DFT results

Calculations on LaAu2Si2 (I4/mmm) with PBEsol yield a ρ(300 K) of 21.9 μΩ cm.
With r2SCAN, we obtain for Ga6LaSi (P4/mmm) a ρ(300 K) of 23.7 μΩ cm.
Calculations on AsB3N2 (P3m1) (external pressure of 8 GPa) with PBEsol yield a ρ(300 K) of 15.6 μΩ cm.
Calculations on B2Co2La (I4/mmm) (-2% (001) biaxial strain) with r2SCAN yield a ρ(300 K) of 21.1 μΩ cm. In experiments on unstrained B2Co2La (I4/mmm), the resistivity is 70 μΩ cm (polycrystal, 300 K, DC four-probe).
Calculations on In3La2Zn (Cm) with PBEsol yield a ρ(300 K) of 141.8 μΩ cm.
With PBEsol, we obtain for LuZrGe (P4/nmm) a ρ(300 K) of 45.8 μΩ cm.
Calculations on Ni2RhTa (P4/mmm) with r2SCAN yield a ρ(300 K) of 10.8 μΩ cm.
Calculations on Mo4TaV3 (Pmmm) with r2SCAN yield a ρ(300 K) of 7.0 μΩ cm.
With PBEsol, we obtain for BaHfAu2Ga2 (P-6m2) a ρ(300 K) of 59.4 μΩ cm.
Calculations on AuZn3 (P63/mmc) (on the lattice of PdZn3) with PBEsol yield a ρ(300 K) of 4.7 μΩ cm.
With r2SCAN, we obtain for PPd5Sn (P4/mmm) a ρ(300 K) of 19.7 μΩ cm.
Calculations on YNi2GeP (I4mm) (on the lattice of YRu2GeP) with PBEsol yield a ρ(300 K) of 22.3 μΩ cm.